crystal & space group & system & theory & result & experiment \\
\hline
BiLa4As2 & P2_1/m & P_As, 1 out of 8 & HSE06 & energy of substitution -0.06 eV & - \\
LaZn4 & Cmcm & - & SOGGA & formation energy per atom -0.30 eV atom⁻¹ & formation enthalpy -162 kJ/mol (powder, 298 K, solution calorimetry in liquid tin) \\